Simulation summary

| Crystal | Symmetry | Case | Functional | Remark | Result | experimental value |
|---|---|---|---|---|---|---|
| AcCuTeO6 | P312 | - | DFT (PBEsol) | - | largest atomic spin magnetic moment 0.930 μB | - |
| Ba2FeO6W | No. 225 | - | HSE06 hybrid DFT | - | largest atomic spin magnetic moment 3.711 μB | Ba2FeO6W (I4/m): ordered moment = 3.49 μB (for Fe, 10 K, neutron powder diffraction) |
| Cd3Se2Te2Zn | No. 5 | - | HSE06 hybrid DFT | - | computed band-gap energy 1.68 eV | - |
| P3SSc8Te3 | No. 166 | neutral scandium monovacancy (5-fold site), 30-atom cell | DFT (PBEsol) | - | D(E) averaged from about 0.4 eV below to about 0.4 eV above E_F 0.530 states/eV per atom | - |
| HgS | No. 36 | - | MACE-MPA-0 (machine-learned potential) | - | G_H 14.95 GPa; VRH-averaged elastic modulus E 40.60 GPa; Hill-averaged Poisson ratio 0.358; aggregate compressional wave velocity V_P 3.080 km s⁻¹; polycrystalline transverse sound velocity 1.450 km s⁻¹; Debye temperature from elastic constants 161.6 K | HgS (cinnabar, P3121): longitudinal speed of sound = 2.4 km/s, transverse speed of sound = 1.27 km/s; HgS (phase not stated): Debye temperature = 152 K (calorimetric, extrapolated to 0 K) |
| AuS2Sb | No. 2 | neutral sulfur monovacancy (2-fold site), 32-atom cell, from the pure elements | r2SCAN meta-GGA | doubtful: it includes the strain energy of another functional's geometry | formation enthalpy 1.08 eV | - |
| AgO4VZn | - | (100) surface slab, about 8 Å thick | DFT (PBEsol) | - | computed minimum direct band gap 2.199 eV | - |
| CaGa2In2 | No. 139 | neutral indium antisite on the gallium site, 25-atom cell, from the pure elements | PET-MAD-S 1.6 (machine-learned potential) | - | formation enthalpy 0.25 eV | - |
| HfNi2Si2 | No. 139 | manganese dopant on a nickel site, 1 in 10 | PET-OMat-S (machine-learned potential) | - | substitutional energy 0.77 eV | - |
| Cu4NiRh | No. 123 | (110) surface plane, 7.3 Å film | DFT (PBEsol) | doubtful | D(E) averaged from about 0.2 eV below to about 0.2 eV above E_F 0.999 states/eV per atom | - |
| As4NbTa | No. 10 | - | HSE03 | - | computed band-gap energy 0.00 eV | - |
| Ag5Pd2 | No. 12 | - | r2SCAN meta-GGA | - | a-axis lattice constant 9.018 Å; b-axis lattice constant 4.041 Å; cell length c 6.404 Å | - |
| Al4Rh3 | No. 166 | neutral hydrogen interstitial, 28-atom cell, Rh-rich | r2SCAN meta-GGA | - | formation enthalpy 0.10 eV | - |
| Heusler Pd2ScSn | - | (110) surface plane, 9.2 Å film | optB88-vdW | - | D(E) averaged from about 0.2 eV below to about 0.2 eV above E_F 0.680 states/eV per atom | - |
| CaCu2F8Sr | No. 82 | gallium dopant on a copper site (site 2 of 2), 1 in 8 | DD-r2SCANH | - | computed E_gap (HOMO-LUMO) 4.649 eV; cell spin magnetic moment 6 μB; largest atomic spin magnetic moment 0.889 μB | - |
| Pt5S5Se3Te2 | No. 156 | - | r2SCAN+D3(BJ)-ATM | - | D(E) averaged from about 0.4 eV below to about 0.4 eV above E_F 0.240 states/eV per atom | - |
| BrCr2ITe2 | - | two-dimensional crystal | DFT (PBEsol) | - | D(E) averaged from about 0.4 eV below to about 0.4 eV above E_F 0.258 states/eV per atom; spin polarization near E_F 74.47 %; largest atomic spin magnetic moment 3.051 μB | - |
| Pd5SnTe2 | I4/mmm | - | HISS | - | D(E) averaged from about 0.2 eV below to about 0.2 eV above E_F 0.313 states/eV per atom | - |
| O13Rb2Ti6 | No. 12 | neutral titanium monovacancy (site 2 of 3), 42-atom cell, from the pure elements | DFT (PBEsol) | - | formation enthalpy 15.03 eV | - |
| NiRu4Zr5 | No. 123 | (110) surface plane, 9.1 Å film | HSE12s | doubtful: it includes the strain energy of another functional's geometry | surface energy 2.19 J m⁻² | - |
| MgScCu4 | F-43m | - | PET-MAD-S 1.6 (machine-learned potential) | - | bulk elastic modulus 92 GPa | - |
| F4Rb2V | No. 139 | neutral fluorine monovacancy (next to 1 V), 28-atom cell | r2SCAN meta-GGA | - | average displacement of first-nearest-neighbor atoms away from the defect site -0.090 Å; maximum host-atom displacement 0.090 Å | - |
| InAlS2Se | Cmc21 | - | rev-vdW-DF2 | - | electron effective mass 0.21 m₀ | - |
| Al2CTi6 | No. 225 | (111) surface plane, 14.1 Å film | r2SCAN meta-GGA | doubtful: it includes the strain energy of another functional's geometry | surface energy 1.89 J m⁻² | - |